## Ti6Fe4GeC6As in Pmm2
DFT (r2SCAN) results
D_calc: 6.05 g/cc
formation energy ΔEcp relative to the most competing phases: 92 meV/atom
cohesive energy: 6.10 eV per atom
D(EF): 0.26 per eV per atom

## HfCo3B2 in R-3m
DFT (r2SCAN) results
mean atomic volume: 9.9 Å³ per atom
observed: HfCo3B2 (P6/mmm): volume = 10.27 Å³/atom (diffraction)

## PdTa2O7 in Pnna
r²SCAN+rVV10 results
calculated smallest direct gap: 0.89 eV

## CNF5 in P1
r²SCAN+D4 results
mean atomic volume: 12.8 Å³ per atom

## PtSc2S4 in P-1
r²SCAN+rVV10 results
ΔHf: -1.67 eV per atom

## MnPdGe2 in P-3m1
DFT (r2SCAN) results
total magnetic moment per atom: 0.86 μB per atom

## La15Ge9O (10-10) surface in P63mc
DFT (r2SCAN) results
surface energy σ: 0.95 J m-2

## C11b WSi2
DFT (r2SCAN) results
bulk modulus B: 235 GPa
observed: bulk modulus = 222 GPa